Calculations on Al substituting for Ge (site 1 of 2) in Ge3Si3N8 in P3 (1 in 6) with PBEsol yield a computed widest gap near the Fermi level of 3.572 eV and a computed gap between filled and empty levels of 0.000 eV.
With PBEsol, we obtain for tungsten substituting for zinc in cubic zinc telluride (substituted fraction x = 1/16) (remark: doubtful) a computed widest gap near the Fermi level of 1.095 eV. In experiments on undoped ZnTe (F-43m), the band gap is 2.26 eV (298 K).
With HSE06, we obtain for ZnWO4 in P2/c a computed widest gap near the Fermi level of 4.525 eV and a computed gap between filled and empty levels of 4.525 eV.
With GFN1-xTB (tight binding), we obtain for ordered Si₀.₅Ge₀.₅ in C2 a computed widest gap near the Fermi level of 0.337 eV and a computed gap between filled and empty levels of 0.337 eV. Experimentally, Si0.5Ge0.5 (alloy, amorphous) has an optical gap of 1.43 eV (film, hydrogenated a-Si,Ge:H, about 50 at.% Ge, magnetron sputtered, Tauc plot).
With r²SCAN, we obtain for lithium substituting for magnesium (site 2 of 2) in magnesium tin zinc oxide Mg₂SnZnO₄ in Pm (6.25% Li substitution) a computed widest gap near the Fermi level of 1.575 eV and a computed gap between filled and empty levels of 0.000 eV.
Calculations on a neutral native hydrogen interstitial in CoC₄N₂H₈O₄ in C2/m (38-atom simulation cell) with SCAN+rVV10 yield a computed widest gap near the Fermi level of 0.878 eV and a computed gap between filled and empty levels of 0.304 eV.
With HSE06, we obtain for manganese substituting for rhodium in rhodium tantalum oxide RhTaO₄ in P2/c (substituted fraction x = 1/4) a computed widest gap near the Fermi level of 1.705 eV, a computed gap between filled and empty levels of 1.705 eV, a net spin moment of the cell of 4 μB and a largest spin moment on one atom of 3.790 μB.
With PBEsol, we obtain for a neutral native titanium interstitial in potassium sodium titanium fluoride KNaTiF₆ in P312 (27-atom simulation cell) a computed widest gap near the Fermi level of 4.836 eV and a computed gap between filled and empty levels of 0.018 eV.
With HSE06, we obtain for sulfur substituting for oxygen (site 2 of 6) in ε-silver vanadium oxide (9.09% S substitution) a computed widest gap near the Fermi level of 1.839 eV and a computed gap between filled and empty levels of 1.839 eV. Experimentally, Ag2V4O11 (C2/m) has a band gap of 2.1 eV (nanostructure, UV-vis absorption).
With SCAN0, we obtain for phosphorus substituting for tellurium (site 1 of 2) in Ag2 Cs1 Rb1 Te4 Zr1 in P2 (substituted fraction x = 1/16) (remark: doubtful) a computed widest gap near the Fermi level of 1.646 eV.
Calculations on Hg substituting for Na (site 3 of 3) in Na3InCl6 in R3 (1 in 9) with SCAN (remark: doubtful) yield a computed widest gap near the Fermi level of 2.033 eV.
With HSE06, we obtain for Bi substituting for Sn (site 2 of 2) in Sn2GeSiO8 in Imm2 (1 in 8) (remark: doubtful) a computed widest gap near the Fermi level of 1.926 eV.